According to LDA, BaGeP₂ (I4̄2d) has a theoretical direct gap Eg,dir of 0.399 eV.
According to HSE06, ordered Cd₀.₂₅Zn₀.₇₅S (P4̄3m) has a theoretical direct gap Eg,dir of 2.958 eV. Experimentally, Cd0.25Zn0.75S (alloy, P63mc) has a band gap of 3.2 eV (film, optical absorption).
At the TASK level, GaN (P4₂/mnm) (at p = 12 GPa) shows a theoretical direct gap Eg,dir of 3.398 eV. Experimentally, GaN (P63mc) at ambient pressure has a band gap of 3.5 eV (bulk).
At the DD-PBE0 level, ClH₂I₃Lu₂ (P3m1) shows a theoretical direct gap Eg,dir of 4.686 eV.
At the HSE06 level, Li₂MgPbSSe₃ (P1) shows a theoretical direct gap Eg,dir of 2.016 eV.
At the SCAN0 level, ordered Mg₀.₇₅Zn₀.₂₅O (C2/m) (under biaxial strain of -1.6% in the (010) plane) shows a theoretical direct gap Eg,dir of 6.981 eV.
At the M06-SX level, Ba₃HfO₉TiZr (P3m1) shows a theoretical direct gap Eg,dir of 4.914 eV.
According to PBEsol, Al₂B₄N₃P₃ (C222) (-1.5% [100] uniaxial strain) has a theoretical direct gap Eg,dir of 0.374 eV.
At the r2SCAN+D3(BJ) level, B₂C₈HgN₈ (P3̄m1) (under biaxial strain of +3% in the (0001) plane) shows a theoretical direct gap Eg,dir of 5.238 eV.
According to r2SCAN50, InAl3P3N (P3m1) has a theoretical direct gap Eg,dir of 2.414 eV.
According to evGW@r2SCAN, zinc blende AlN has a theoretical direct gap Eg,dir of 6.775 eV. As measured, AlN (F-43m) has a smallest direct gap of 5.93 eV (film, spectroscopic ellipsometry).
According to PBE0, CsI₅MgRb₂ (Immm) has a theoretical direct gap Eg,dir of 4.651 eV.